Calculated properties

Calculations on Zr3SSe5 (space group P3m1) (ε_biax = -1% in the (0001) plane) with HSE06+D3(BJ) yield a calculated band gap of 0.60 eV.
Calculations on ZrTiMo2Si2 (space group P4mm) with WC yield a density of states within about 0.2 eV of the Fermi level of 0.664 states/eV per atom.
Calculations on HfTiRu2 (space group Fm-3m) (ε_biax = -1.2% in the (001) plane) with r2SCAN meta-GGA yield a lowest optical phonon at the zone centre (negative if imaginary) of 184.0 cm⁻¹.
Calculations on KNaSb2O4 (space group C2) with r2SCAN+D3(BJ)-ATM (remark: doubtful: it includes the strain energy of another functional's geometry) yield an energy of mixing from KSbO2 and NaSbO2 in the C2/c structure of 19.14 meV/atom.
With r2SCAN+SOC, we obtain for Na2TlPS4 (space group I-42m) (remark: doubtful) a hole mass (harmonic mean over directions) of 0.766 m_e.
With HSE12s, we obtain for 2H-gold (uniaxial strain ε = -0.5% along [11-20]) a volume of 17.7 Å³/atom. In experiments on unstrained Au (P63/mmc), the volume is 17.77 Å³/atom (diffraction).
With MS1, we obtain for Na2NiBr5 (space group I4mm) a calculated band gap of 0.60 eV.
With DFT (PBEsol), we obtain for tetragonal manganese mononitride (uniaxial strain ε = -3% along [110]) a volume of 8.4 Å³/atom.
Calculations on ScCu2 (space group P6/mmm) (on the lattice of ScZn2) with DFT (PBEsol) yield a density of states within about 0.2 eV of the Fermi level of 0.749 states/eV per atom, a mean Fermi velocity of 4.219 10⁵ m/s, a Drude plasma energy (mean over directions) of 5.292 eV, a Drude plasma energy (in the basal plane) of 5.768 eV, a Drude plasma energy (along c) of 4.179 eV and a resistivity times mean free path, ρλ (mean over directions) of 9.453 10⁻¹⁶ Ω m².
Calculations on HgZnSTe (space group R3m) with MACE-MPA-0 (machine-learned potential) yield a bulk modulus of 42 GPa.
Calculations on TaAuZn4 (space group P6/mmm) with DFT (PBEsol) yield a lowest optical phonon at the zone centre (negative if imaginary) of 60.96 cm⁻¹, a resistivity from phonons at 300 K (in the basal plane) of 31.37 μΩ cm, a resistivity from phonons at 300 K (along c) of 17.04 μΩ cm, an electron-phonon coupling constant λ of 0.462 and an electrons' mean free path at 300 K of 5.628 nm.
Calculations on ZnFe7N2 (space group I4/mmm) with rev-vdW-DF2 yield a magnetic moment of 1.63 μB/atom.
With HSE06 hybrid DFT, we obtain for SrGeF (space group R-3m) a calculated band gap of 1.12 eV.
With TM, we obtain for TiNb2Mn (space group Immm) a density of states within about 0.2 eV of the Fermi level of 0.872 states/eV per atom and a mean Fermi velocity of 3.639 10⁵ m/s.
With r2SCAN meta-GGA, we obtain for MnCoPtNi (space group Pmmm) (+1.5% biaxial strain in the (001) plane) a lattice constant a of 3.595 Å, a lattice constant b of 3.798 Å, a lattice constant c of 3.822 Å, a density of 11.70 g/cm³, a mean distance to the nearest neighbour of 2.615 Å and a shortest distance from Co to its first shell of neighbours of 2.615 Å.
With PET-OMAD-S (machine-learned potential), we obtain for CaMg5Bi4 (space group P-3m1) a volume of 28.5 Å³/atom.